Computed values

| compound | symmetry | system | method | average volume per atom [Å³/atom] | observed |
|---|---|---|---|---|---|
| Bi (bismuth) | Pnma | initial symmetry P21/m | PET-OMAD-S (machine-learned potential) | 32.6 | Bi (R-3m): volume 35.38 Å³/atom (diffraction) |
| InGa2Al2P5 | Imm2 | - | r²SCAN | 21.3 | - |
| PbBr4 (lead tetrabromide) | C2/c | under an applied pressure of 8 GPa | rVV10 | 26.6 | - |
| Cu4Sn2BiSb | F222 | - | PBEsol | 19.6 | - |
| bcc argon | Im-3m | - | r2SCAN+D3(BJ) | 38.1 | - |
| TaVAl6 | Cmmm | under biaxial strain of +2% in the (010) plane | PBEsol | 15.6 | - |
| NaLiRaSnS4 | I-4 | - | HSE06 | 25.9 | - |
| 2H-strontium nickelate | - | under an applied pressure of 6 GPa | r²SCAN | 11.3 | - |